Calculated properties

Calculations on the neutral Ni vacancy in CaSc$_{4}$NiO$_{8}$ (calcium scandium nickel oxide) (R3m, No. 160) (56-atom cell) with HSE12s (remark: doubtful) yield a computed widest gap in the density of states around E$_{F}$ of 2.312 eV. Experimentally, TbCo3B2 (P6/mmm) has an ordered moment of 5.4 μB (for Tb, neutron scattering). With DFT-r2SCAN, we obtain for TbCo₃B₂ (P6/mmm, No. 191) an electronic DOS in a window of about ±0.4 eV centered on the Fermi energy of 0.562 states/eV per atom, a spin polarization ratio near the Fermi energy of -38.43 % and a highest spin moment of any atom of 6.014 Bohr magnetons. When Na2ZnSn2S6 (Fdd2) is measured, the band gap is 2.71 eV (orthorhombic). Calculations on Na$_{2}$ZnSn$_{2}$S$_{6}$ (sodium zinc tin sulfide) (Fdd2, No. 43) with CAM-B3LYP yield a computed widest gap in the density of states around E$_{F}$ of 5.635 eV and a computed gap between the highest occupied and lowest unoccupied levels of 5.635 eV. Calculations on a sheet of PbBi2S4 (R-3m) (2 layers) with rVV10 yield a computed bandgap of 0.7 eV. Calculations on a (010) slab of FeBi$_{2}$F$_{8}$ (iron bismuth fluoride) (C2/m, No. 12) (7.3 Å film) with HISS yield a valence band maximum below the vacuum level of 6.9 eV. With DFT-r2SCAN, we obtain for a (001) slab of intermetallic FeRh$_{2}$Al$_{8}$ (Immm, No. 71) (16.0 Å film) (remark: not the ground state) an electron work function of 4.6 eV. Calculations on a neutral As-on-Gd antisite defect in ZnGdAsO (P4/nmm, No. 129) (32-atom cell, from the pure elements) with DFT-r2SCAN yield a formation energy of 6.8 eV. Calculations on the (100) surface of LaPdAuGe2 (P4/nmm) (8.8 Å film) with BLYP (remark: doubtful: it includes the strain energy of another functional's geometry) yield an E$_{surf}$ of 0.6 J m⁻². Calculations on the neutral Hf vacancy (10-fold site) in Hf$_{3}$P (hafnium phosphide) (Cmcm, No. 63) (24-atom cell) with rev-vdW-DF2 yield an electronic DOS in a window of about ±0.4 eV centered on the Fermi energy of 0.719 states/eV per atom. Calculations on NbV2Mo (P4/mmm) with DFT-PBEsol yield an electronic DOS in a window of about ±0.2 eV centered on the Fermi energy of 1.276 states/eV per atom, a mean magnitude of the group velocity on the Fermi surface of 4.049 10⁵ m/s, a Voigt–Reuss–Hill shear modulus of 27.13 GPa, an E$_{Hill}$ of 78.02 GPa, a C$_{11}$ of 318.5 GPa and a C$_{12}$ of 166.8 GPa. Calculations on a (10$\bar{1}$0) slab of intermetallic CaLa$_{2}$Ag$_{6}$ (P6/mmm, No. 191) (7.1 Å film) with DFT-HSE06 (remark: doubtful) yield an electronic DOS in a window of about ±0.2 eV centered on the Fermi energy of 0.625 states/eV per atom. With MACE-MPA-0 (machine-learned potential), we obtain for intermetallic V$_{3}$Cr (P4/mmm, No. 123) a volume per atom of 13 A^3/atom.